## Li2ZrBr4Cl2 (C2/c, no. 15)
r²SCAN results
volume: 27.0 Å³/atom

## NH5VSe2O7 (P2_1/m, no. 11)
r²SCAN results
volume: 10.3 Å³/atom
experiment: volume 10.30 Å³/atom (diffraction)

## Li7Ag5Se6 (C2, no. 5)
r²SCAN results
volume: 19.5 Å³/atom

## scandium chromite (ScCrO3) (C2, no. 5)
r²SCAN results
volume: 10.7 Å³/atom

## Cs2FeSiO4 (Pc, no. 7)
r2SCAN+U results
volume: 17.4 Å³/atom

## Cs3MnO4 (P2_1/m, no. 11)
r2SCAN+U results
volume: 22.9 Å³/atom

## thiospinel CuTi2S4
LDA results
volume: 16.7 Å³/atom
experiment: volume 17.89 Å³/atom (293 K, diffraction)

## BaLa2MnS5 (I4/mcm, no. 140)
GGA-PBE results
volume: 24.5 Å³/atom
experiment: volume 24.40 Å³/atom (diffraction)

## MnAuSb (I-4m2)
r²SCAN results
volume: 22.3 Å³/atom
experiment: MnAuSb (F-43m): volume 21.58 Å³/atom (diffraction)

## SrCdGe (P6_3/mmc, no. 194), no spin
r²SCAN results
volume: 27.2 Å³/atom

## inverse perovskite Ce3InN
r²SCAN results
volume: 24.9 Å³/atom

## CsKBi4 (P-6m2, no. 187)
r²SCAN results
volume: 37.7 Å³/atom

## BaSrAuBi (F-43m, no. 216)
r2SCAN+rVV10 results
volume: 33.3 Å³/atom

## Ba2PdO2Br2 (I4/mmm, no. 139)
GGA-PBE results
volume: 23.8 Å³/atom

## ThMn2AlGe (P4/nmm, no. 129)
r²SCAN results
volume: 19.3 Å³/atom

## Mg3SbAs (R-3, no. 148)
r2SCAN+rVV10 results
volume: 24.8 Å³/atom

## Li2NiTcO4 (P2/m, no. 10)
r2SCAN+U results
volume: 9.2 Å³/atom

## SrAs2O6 (P-31m, no. 162)
r²SCAN results
volume: 12.5 Å³/atom

## Pr3RuI3 (P2_1/m, no. 11)
r²SCAN results
volume: 36.5 Å³/atom

## CrSbF8 (C2/c)
r2SCAN+U results
volume: 17.2 Å³/atom

## Cr2O3F3 (Fdd2)
r2SCAN+rVV10 results
volume: 11.9 Å³/atom

## Na2GeO2Te (P2_1, no. 4)
r²SCAN results
volume: 21.7 Å³/atom

## BaPt2B2 (Fddd, no. 70)
r²SCAN results
volume: 17.0 Å³/atom

## CrWF6 (R3, no. 146)
r2SCAN+U results
volume: 14.1 Å³/atom